Computed values

| Crystal | Space group | Case | Theory | Remark | Result | measured |
|---|---|---|---|---|---|---|
| TaSiN2 | P3m1 | - | MACE-MPA-0 (machine-learned potential) | - | energy of formation -0.7 eV/atom | - |
| wurtzite zinc telluride | - | - | HSEsol | - | theoretical band gap 2.2 eV | ZnTe (P63mc): band gap = 2.3 eV (nanostructure, micro-photoluminescence of single nanowires at room temperature) |
| AuCu3-type YIn3 | - | +1.5% (001) biaxial strain | r2SCAN | - | volume 25 Å³/atom | unstrained YIn3 (Pm-3m): volume = 24.33 Å³/atom (diffraction) |
| hexagonal titanium(II) oxide (TiO) | P-6m2 | - | r2SCAN | - | volume 10 Å³/atom | TiO (Fm-3m): volume = 9.11 Å³/atom (diffraction) |
| L12 TiPt3 | Pm-3m | - | r2SCAN | without LO-TO splitting | top optical phonon 171 cm-1 | - |
| zinc blende indium(III) nitride | - | - | PET-OMAD-S (machine-learned potential) | - | shear modulus (Hill average) 51.71 GPa; Young's modulus (Hill average) 137.0 GPa; elastic constant C11 170.1 GPa; elastic constant C12 110.9 GPa; elastic constant C44 75.15 GPa; highest zone-centre vibration of the computed cell 556.7 cm⁻¹ | - |
| rhombohedral ordered Mg0.5Cd0.5Se | R3m | - | HSE06@PBE | - | theoretical smallest direct gap 2.192 eV | - |
| rock salt lithium chloride | - | - | GW (G₀W₀@PBE) | - | theoretical smallest direct gap 9.204 eV | band gap = 9.4 eV |
| fluorite-type platinum dialuminide | Fm-3m | - | PBEsol | - | lowest optical phonon at the zone centre (negative if imaginary) 238.0 cm⁻¹; electrons' mean free path at 300 K 13.45 nm | - |
| rhombohedral NaSbSe2 | R-3m | - | PBEsol | - | elastic constant C33 53.32 GPa; elastic constant C44 23.26 GPa; Poisson's ratio (Hill average) 0.255; longitudinal speed of sound in a polycrystal 3.761 km/s; transverse speed of sound in a polycrystal 2.156 km/s; elastic Debye temperature 242.7 K | - |
| rock salt tantalum monocarbide | Fm-3m | pressurized to 8 GPa | PBEsol | - | phonon-limited resistivity at 300 K 13 μΩ cm | TaC (Fm-3m) at ambient pressure: resistivity = 25 μΩ cm (295 K, handbook value) |
| AlBN2 | P-4m2 | -1% biaxial strain in the (110) plane | r2SCAN | - | theoretical band gap 3.5 eV | - |
| V | Im-3m | - | PET-OMat-S (machine-learned potential) | - | longitudinal speed of sound in a polycrystal 5.372 km/s; transverse speed of sound in a polycrystal 1.371 km/s; elastic Debye temperature 196.0 K | longitudinal speed of sound = 6.15 km/s, transverse speed of sound = 2774 m/s (293 K), Debye temperature = 382 K |
| strontium dicarbide-I | - | - | HSE06@PBE | - | theoretical band gap 2.9 eV | - |
| cubic platinum (Pt) | Fm-3m | - | PET-MAD-S 1.6 (machine-learned potential) | - | bulk modulus 215 GPa | bulk modulus = 276 GPa (fcc) |
| cubic PdAsS | P2_13 | - | PBEsol | - | density 6.812 g/cm³; mean distance to the nearest neighbour 2.356 Å; lattice constant a 5.926 Å; mean distance from the Pd site to its 6 nearest neighbours 2.484 Å | a = 5.949 Å |
| beta-carborundum | - | uniaxially strained by +1.2% along [110] | MS2 | - | hole mass (harmonic mean over directions) 0.499 m_e; energy relative to the unstrained cell 2.141 meV/atom; uniaxial stress, positive in tension 5.634 GPa | unstrained SiC (3C, F-43m): hole mass = 0.45 m_e |
| hexagonal ZnCu | P6_3/mmc | - | PBE+SOC | doubtful | mean Fermi velocity 9.810 10⁵ m/s | - |
| rhombohedral ordered Ga0.5Al0.5N | R3m | +1.6% (0001) biaxial strain | PET-MAD-S 1.6 (machine-learned potential) | - | energy relative to the unstrained cell 8.219 meV/atom; mean in-plane stress, positive in tension 7.316 GPa | - |
| B20 PtAl | - | pressurized to 1.5 GPa | r2SCAN | - | volume 14 Å³/atom | - |
| trigonal TaNbCN | P3m1 | - | r2SCAN+D3(BJ) | doubtful: it includes the strain energy of another functional's geometry | energy of formation -0.5 eV/atom | - |
| 2H-zinc(II) sulfide | - | -1% (0001) biaxial strain | HSE06@PBE | - | theoretical band gap 3.5 eV | unstrained ZnS (2H, P63mc): band gap = 3.91 eV (2 K, gap at Gamma) |
| cubic K3Sb | Fm-3m | - | r2SCAN+D3(BJ) | - | hole mass (harmonic mean over directions) 0.611 m_e | - |
| cubic LaPb3 | Pm-3m | pressurized to 4 GPa | PBEsol | - | volume 27 Å³/atom | LaPb3 (Pm-3m) at ambient pressure: volume = 29.52 Å³/atom (diffraction) |